Simulation summary

| Formula | Space group | System | lab value | Theory | Remark | Calculated minimum vertical band gap [eV] |
|---|---|---|---|---|---|---|
| ordered In0.5Ga0.5N | No. 26 | +0.75% uniaxial strain parallel to [010] | In0.5Ga0.5N (alloy, wurtzite, P63mc): band gap = 1.75 eV (film, 295 K, optical absorption) | PBE+D4 | - | 0.499 |
| BaI2 | P-62m | - | - | mBJ | - | 3.830 |
| Al2Ga3In3N8 | No. 156 | - | - | HSE06@PBE | - | 1.437 |
| ordered In0.5Ga0.5P | No. 156 | +1.5% equibiaxial strain in (0001) | unstrained In0.5Ga0.5P (alloy, F-43m): band gap = 1.9 eV (298 K, direct, random alloy (disordered Ga/In)) | GW (G₀W₀@PBE) | - | 1.074 |
| ordered Ga0.25Al0.75N | No. 8 | -1% equibiaxial strain in (001) | Ga0.25Al0.75N (alloy, wurtzite, P63mc): band gap = 5.25 eV (film, 300 K, deep-UV photoluminescence) | HSE06@PBE | - | 4.959 |
| tetragonal O2Zr | - | +2% (001) biaxial strain, out-of-plane dimension fixed | O2Zr (tetragonal, P42/nmc): smallest direct gap = 5.87 eV (film, nanostructure, 5 nm layers in Al2O3 nanolaminate, Al2O3 absorption subtracted, optical transmission and reflection) | HSE06@PBE | - | 5.862 |
| ScGaAl2O6 | P-3m1 | - | - | HSE06 | - | 4.883 |
| ordered Ga0.5Al0.5Sb | No. 156 | - | - | PW91 | doubtful: the gap is so narrow that the bands may be crossed or inverted | 0.089 |
| Ca2ClF3 | No. 160 | pressurized to 6 GPa | - | revTPSS | - | 6.678 |
| Ge2SeSn2Te3 | No. 8 | -3% uniaxial strain parallel to [001] | - | HSE06@PBE | - | 0.625 |
| Zn4SiS6 | Cc | on the lattice of Cd4SiS6 | - | PBEsol | - | 1.504 |
| Zn2SSe | P3m1 | - | - | LDA | - | 1.158 |
| AgInCl4 | C2/m | on the lattice of AuInCl4 | - | LDA | - | 1.602 |
| anatase-type O2Sn | - | -2% uniaxial strain parallel to [110] | O2Sn (P42/mnm): band gap = 3.6 eV (n-type) | GW (G₀W₀@PBE) | - | 3.447 |
| Cd3HgS3Se | No. 156 | - | - | LDA | doubtful: the gap is so narrow that the bands may be crossed or inverted | 0.137 |
| zinc-blende ZnS | F-43m | +0.8% uniaxial strain along [001] | unstrained ZnS (β, F-43m): band gap = 3.6 eV (0 K) | PBEsol | - | 2.064 |